Calculated properties

compound  space group  system  experimental value  functional  remark  result
orthorhombic Ge1 Si5 W3  Fmm2  (1 0 0) surface, thickness t = 9.1 Å  -  PW91  -  DOS near EF (about ±0.2 eV) 0.548 states/eV per atom
monoclinic Hf1 Nb1 Se4  P2/m  sheet, 1-layer  -  DFT-r2SCAN  doubtful  DOS near EF (about ±0.2 eV) 0.420 states/eV per atom
TiCrC2  R-3m  (10-10) surface, 4.3 Å film  -  DFT-PBEsol  doubtful  DOS near EF (about ±0.2 eV) 0.769 states/eV per atom
Ge2Si3C3Sn2  R3m  -  -  DFT-PBE  -  DOS near EF (about ±0.2 eV) 0.117 states/eV per atom
tetragonal Ge1 Si1 W1  I4mm  (1 1 0) surface, thickness t = 6.9 Å  -  rev-vdW-DF2  -  DOS near EF (about ±0.2 eV) 0.616 states/eV per atom
ZrWGe2Si2  Amm2  -  -  PW91  -  DOS near EF (about ±0.2 eV) 0.366 states/eV per atom
orthorhombic Mo2 Si8 Ta1 W1  Cmm2  (0 1 0) surface, thickness t = 3.9 Å  -  r2SCAN+rVV10  -  DOS near EF (about ±0.2 eV) 1.011 states/eV per atom
rock-salt HfN  -  (0 0 1) surface, thickness t = 6.8 Å  -  DFT-PBEsol  -  DOS near EF (about ±0.2 eV) 0.329 states/eV per atom
orthorhombic Nb1 O4 Ti1  Cmmm  (1 0 0) surface, thickness t = 13.2 Å  -  DFT-PBEsol  -  DOS near EF (about ±0.2 eV) 0.486 states/eV per atom
FeSi-type MnSi  -  -  ordered moment = 0.4 μB (cubic B20, for Mn, 0 K)  DFT-PBE  -  DOS near EF (about ±0.2 eV) 0.610 states/eV per atom; spin polarization near the Fermi level -54.07 %; largest local spin magnetic moment μ_spin 1.039 μB
rock-salt TiN  Fm-3m  -  -  PW91  -  DOS near EF (about ±0.2 eV) 0.411 states/eV per atom; avg. Fermi velocity vF 7.193 10⁵ m/s
Mo  -  (0 0 1) surface, thickness t = 9.5 Å  -  DFT-PBEsol  -  DOS near EF (about ±0.2 eV) 0.958 states/eV per atom
3R-NbS2  -  -  -  rev-vdW-DF2  -  DOS near EF (about ±0.2 eV) 0.885 states/eV per atom; avg. Fermi velocity vF 2.351 10⁵ m/s
hexagonal Mo1 P1  P-6m2  (11-20) surface, thickness t = 6.4 Å  -  revPBE  -  DOS near EF (about ±0.2 eV) 0.727 states/eV per atom
cubic C1 Nb1  F-43m  (1 1 0) surface, thickness t = 10.2 Å  -  DFT-PBEsol  -  DOS near EF (about ±0.2 eV) 0.482 states/eV per atom
Pd2Ni3  -  (100) film, about 7 Å thick ({211} on the underlying cubic axes), with In for the outermost Pd  -  PW91  -  DOS near EF (about ±0.2 eV) 1.399 states/eV per atom; spin polarization near the Fermi level -59.70 %; largest local spin magnetic moment μ_spin 0.514 μB